Calculated properties

formula  space group  functional  volume [Å³ per atom]  measured
NaRa3Ti5Ta3O21  Cmc2_1, #36  r²SCAN  13.1  -
Cr2F5 (chromium(II,III) fluoride)  C2/c, #15  r²SCAN+rVV10  12.4  volume = 12.85 Å³/atom (diffraction)